Formula & Symmetry & System & lab value & Functional & Remark & Result \\
\hline
alpha-Zr & P63/mmc & +0.5% uniaxial strain along [0001] & - & revPBE & - & average DOS within approximately ±0.2 eV of the Fermi level 1.027 states/eV per atom; average electron speed at the Fermi level 2.876 10⁵ m/s \\
Ru$_{6}$MoSi$_{6}$ (ruthenium molybdenum silicide) & P6/mmm, #191 & - & - & r²SCAN+rVV10 & doubtful: the average over energy may be far from the value at the Fermi level itself, and can even change the other way & average DOS within approximately ±0.4 eV of the Fermi level 0.616 states/eV per atom \\
Ni2GeSi & P21/m & - & - & PET-OMat-S (machine-learned potential) & - & average volume per atom 12.9 Å³ per atom \\
Mg$_{2}$CdZnO$_{4}$ (magnesium cadmium zinc oxide) & C2/m, #12 & under biaxial strain of -1% in the (100) plane & - & DFT-PBEsol & - & first-shell Mg bond distance (max.) 2.207 Å; ε$_{⊥}$ (normal to the (100) plane) 0.796 % \\
Zr$_{2}$Nb$_{3}$N$_{5}$ (zirconium niobium nitride) & R$\bar{3}$m, #166 & 3 GPa & - & DFT-PBE & doubtful & average DOS within approximately ±0.2 eV of the Fermi level 0.461 states/eV per atom \\
rutile-type F$_{2}$Fe & - & at the lattice parameters of MnF$_{2}$ & unstrained F2Fe (P42/mnm): bulk modulus 100 GPa & PET-OMat-S (machine-learned potential) & - & K$_{0}$ 64 GPa \\
FGdO$_{3}$Te & P$\bar{1}$, #2 & - & - & PBE+U & - & formation energy per atom -2.88 eV per atom \\
wurtzite MgTe & P63mc & -2.4% biaxial strain in the (0001) plane & unstrained MgTe (P63mc): volume 32.42 Å³/atom (diffraction) & r²SCAN+D3(BJ) & - & average volume per atom 32.2 Å³ per atom \\
SnReS4 & - & sheet & - & DFT-PBEsol & doubtful: it includes the strain energy of another functional's geometry & formation energy per atom -0.25 eV per atom \\
ordered Ge$_{0.1}$Si$_{0.9}$ & I$\bar{4}$, #82 & under biaxial strain of -0.8% in the (001) plane & - & DFT-PBEsol & - & average volume per atom 20.1 Å³ per atom \\
intermetallic Li$_{2}$AgSn & Fm$\bar{3}$m, #225 & - & - & RPBE & without LO-TO splitting & highest-frequency Γ mode without LO–TO splitting 308 cm-1 \\
MoO$_{3}$-II & - & - & MoO3 (orthorhombic alpha-MoO3, Pnma): smallest direct gap 3.2 eV (nanostructure, diffuse reflectance spectroscopy) & DFT (LDA) & - & calculated lowest direct bandgap 2.209 eV \\